Zr2FeRh (space group Fm-3m, #225)
functional: PBEsol
mean atomic volume: 16.4 Å³/atom

TeS2 (space group P41212, #92)
functional: HSE06
absorption edge at α = 10 μm⁻¹: 2.028 eV
589 nm reflectivity: 38.08 %
589 nm refractive index: 4.097
absorption index k at 589 nm: 0.698
193 nm refractive index: 1.538
absorption index k at 193 nm: 1.703

Na2SrSe2 (space group P-3m1, #164), -2% biaxial strain in the (11-20) plane
functional: HSE06
electron effective mass: 0.24 m0

V4O9 (space group Pnma, #62), +0.5% uniaxial strain along [010]
functional: r2SCAN
total magnetic moment per atom: 0.15 μB/atom

MoWGe2Si2 (space group C2/m), at 2.5 GPa
functional: r2SCAN
mean atomic volume: 14.1 Å³/atom

ordered FrZn0.5Cd0.5As (space group P-6m2, #187), +0.5% biaxial strain in the (0001) plane
functional: HSE06
mean atomic volume: 34.8 Å³/atom

SrInCuS2Se (space group Cmcm, #63)
functional: PBEsol
directionally averaged hole effective mass (harmonic mean): 1.025 m0

FrAgSnCl2F4 (space group C2, #5), +1.6% biaxial strain in the (001) plane
functional: r2SCAN
electron effective mass: 0.61 m0

PbTa2O2F8 (space group P-1, #2)
functional: DSH
theoretical bandgap energy: 8.15 eV

BaZnGa2Ge (space group C2, #5)
functional: PET-OMat-S (machine-learned potential)
Hill shear modulus: 22.97 GPa
Hill Young's modulus EH: 59.07 GPa
highest Γ-point phonon frequency of the simulation cell: 193.3 cm^-1
configurational energy (I-4m2 ordering taken as zero): 3.655 meV per atom
isotropic Poisson ratio (VRH): 0.286
polycrystalline P-wave velocity: 3.585 km s⁻¹

InScN2 (space group Pmc21)
functional: PET-OMAD-S (machine-learned potential)
Hill shear modulus: 42.35 GPa
Hill Young's modulus EH: 115.1 GPa
isotropic Poisson ratio (VRH): 0.359
polycrystalline P-wave velocity: 6.047 km s⁻¹
transverse acoustic velocity vT in polycrystalline form: 2.834 km s⁻¹
θD^el: 387.0 K

Mg3Cd2ZnTe6 (space group P-4m2, #115)
functional: GLLB-SC
electron effective mass: 0.16 m0

Ga6AlAs6Sb (space group R3m)
functional: PBEsol
mean atomic volume: 23.5 Å³/atom

InGa3Al4Sb8 (space group R3m)
functional: MACE-MPA-0+D3(BJ) (machine-learned potential)
remark: without LO-TO splitting
maximum zone-center phonon frequency (no LO-TO splitting): 307 cm^-1

tetragonal SrTiO3 (space group I4/mcm, #140), -3% biaxial strain in the (001) plane
functional: PBEsol
mean atomic volume: 11.4 Å³/atom
observed: unstrained SrTiO3 (I4/mcm): volume 11.84 Å³/atom (diffraction)

NbWS4 (space group P2/m, #10)
functional: LDA
formation enthalpy: -0.98 eV/atom

CN (space group Pnnm), at 8 GPa
functional: HSE06
mean atomic volume: 5.9 Å³/atom

NaAlW2O8 (space group P-3m1, #164)
functional: PBEsol
remark: doubtful
electron effective mass: 2.41 m0

YLuZr6Cu4 (space group I4mm, #107)
functional: HSE06
density of states within about 0.4 eV of the Fermi energy: 0.679 states/eV per atom

Ga5N4P (space group I-4m2, #119), on the lattice of Al5N4P
functional: r2SCAN
mean nearest-neighbour (NN) spacing: 1.960 Å
mean distance between the Ga site and its first-shell neighbors: 1.934 Å

Sr2Cu2HfSe5 (space group C2/m, #12)
functional: r2SCAN
formation enthalpy: -1.46 eV/atom

ordered Sn0.5Ge0.1875Si0.3125 (space group Pm, #6)
functional: r2SCAN
formation enthalpy: 0.14 eV/atom

NaIn2I3 (space group Immm)
functional: PBEsol
electron effective mass: 0.34 m0

Zn4Cu3 (space group I4/mmm, #139)
functional: LDA
density of states within about 0.2 eV of the Fermi energy: 0.233 states/eV per atom